DFT results

crystal	space group	system	functional	remark	result	measured
Bi2OS2	No. 12	atomically thin sheet, 1L nanosheet	HSE06+D3	-	electron affinity 3.05 eV	-
HfVS2Se2	No. 8	atomically thin sheet, N = 2 layers	r2SCAN+D3(BJ)	-	average DOS within approximately ±0.2 eV of the Fermi level 0.262 states/eV per atom; spin polarisation near the Fermi level 66.30 %; largest local spin magnetic moment μ_spin 1.350 μ_B	-
Ba3Sr	No. 187	(11-20) slab, d_slab = 4.3 Å	HSEsol	-	workfunction 2.38 eV	-
Cs3Bi2Cl9	P321	Cd substituting for Bi, 1 in 4	PET-OMat-S (machine-learned potential)	-	substitution energy 1.09 eV	-
CaPt7Sb2P2	No. 139	-	HSE03	doubtful: the average over energy may be far from the value at the Fermi level itself, and can even change the other way	average DOS within approximately ±0.4 eV of the Fermi level 0.315 states/eV per atom	-
orthorhombic Cu2ZnSiS4	-	Ga-for-Cu substitution (Ga_Cu), 12.5% Ga-doped	HSE06	-	theoretical max. energy gap near EF 2.124 eV; theoretical energy gap between occupied and unoccupied states 2.124 eV	undoped Cu2ZnSiS4 (orthorhombic, wurtzite-derived, Pmn21): band gap = 3.04 eV
SmOF	No. 62	-	PBEsol	-	a-axis length 6.141 Å; b-axis lattice constant 3.703 Å; cell parameter along the c axis 6.829 Å; mass per unit volume 7.928 g/cm3; mean nearest-neighbor separation 2.315 Å; shortest interatomic distance d_min 2.269 Å	a = 6.244, b = 3.769, c = 6.895 Å (single crystal, single-crystal X-ray diffraction, on the paper's own axes); SmOF (phase not stated): density = 7.17 g/cm³
HfTi5N5	No. 12	Nb-for-Hf substitution (Nb_Hf), 1/4 substitution	PBEsol	-	substitution energy 1.13 eV	-
Mo2Al	P-3m1	(10-11) surface, 8.8 Å film	PET-MAD-S 1.6 (machine-learned potential)	-	surface energy γ 2.86 J/m²	-
CsCl-type RhIn	-	-	r²SCAN	-	a-axis length 3.204 Å	a = 3.196 Å (diffraction)
GaAl4Sb5	I-4m2	(100) surface, 6.5 Å film	PBEsol	-	electron affinity 4.72 eV	-
Mo2Se3Te	-	As substituting for Se (site 2 of 3) in a sheet, 1 in 18	HSE06	-	theoretical max. energy gap near EF 1.583 eV; theoretical energy gap between occupied and unoccupied states 0.000 eV	-
TiNbSi4	C2/m	W substituting for Nb, 25% W	r²SCAN	-	average DOS within approximately ±0.4 eV of the Fermi level 0.393 states/eV per atom	-
L12 Fe3Ga	No. 221	(311) slab, d_slab = 4.3 Å	r²SCAN	-	theoretical energy band gap 0.00 eV	-
Ru7Ir5	No. 156	-	r2SCAN-L	-	average DOS within approximately ±0.4 eV of the Fermi level 0.902 states/eV per atom	-
Sc6Te3SeS2	No. 12	-	PBEsol	-	V/N 20.9 A^3/atom	-
ScAuIn	No. 194	(11-20) slab, d_slab = 9.5 Å	r²SCAN	-	surface energy γ 1.16 J/m²	-
Ce2InGe2	No. 127	neutral Ce vacancy (V_Ce), 30-atom supercell	PBEsol	-	average outward relaxation of the first-neighbor shell around the defect -0.027 Å; largest displacement of a host atom 0.089 Å	-
LaCo	No. 194	neutral antisite Co on the La sublattice (Co_La), 32-atom supercell	r²SCAN	doubtful: the cell, or its vacuum, may be too small for this result	net spin magnetization integrated over the cell 10.77 μ_B	-
SnCoGe	No. 216	(110) slab, d_slab = 10.4 Å	LDA	doubtful: it includes the strain energy of another functional's geometry	surface energy γ 1.26 J/m²	-
Ru2RhAl3	No. 164	(10-10) slab, d_slab = 18.2 Å	mBEEF	doubtful: it includes the strain energy of another functional's geometry	surface energy γ 2.87 J/m²	-
Mg3Ni8Sn	No. 8	neutral Ni vacancy (V_Ni) (site 3 of 4), 36-atom supercell	HSE06	-	average DOS within approximately ±0.4 eV of the Fermi level 0.590 states/eV per atom	-
C40 VSi2	-	(11-20) slab, d_slab = 5.3 Å	PBEsol	-	workfunction 4.38 eV	VSi2 (P6222): work function = 3.2 eV (298 K)
thortveitite-type Sc2Ge2O7	-	-	HSE06	-	theoretical max. energy gap near EF 6.334 eV; theoretical energy gap between occupied and unoccupied states 6.334 eV	-
Sn3Ge4Se2Te5	No. 8	Ga-for-Sn substitution (Ga_Sn) (site 2 of 3), 1/9 substitution	HSE06	doubtful: it includes the strain energy of another functional's geometry	substitution energy -0.05 eV	-
Ta3Au	No. 123	neutral antisite Ta on the Au sublattice (Ta_Au), 32-atom supercell	LAK	-	average DOS within approximately ±0.4 eV of the Fermi level 0.796 states/eV per atom	-
WMoAl2N4	No. 156	(11-20) slab, d_slab = 4.5 Å	PBEsol+DMFT	-	largest local d moment surviving at long times in the paramagnet 0.108 μ_B; maximum instantaneous local moment of a d shell 1.719 μ_B	-
NbMoSi	No. 62	(001) slab, d_slab = 16.1 Å	PBEsol	-	workfunction 4.54 eV	-
FeAlSi	No. 107	neutral antisite Fe on the Si sublattice (Fe_Si), 27-atom supercell	HSE06	-	average DOS within approximately ±0.4 eV of the Fermi level 0.120 states/eV per atom; spin polarisation near the Fermi level 70.79 %; net spin magnetization integrated over the cell 13 μ_B; largest local spin magnetic moment μ_spin 3.119 μ_B	-
MgSbSe2Br	No. 12	(100) slab, d_slab = 13.0 Å	r²SCAN	-	theoretical lowest direct bandgap 1.274 eV	-
NiB	Cmcm	Br substituting for B, 1 in 12	r²SCAN	-	substitution energy 6.79 eV	-
Ir2Sn3	No. 15	(010) slab, d_slab = 12.0 Å	r²SCAN	-	workfunction 4.27 eV	-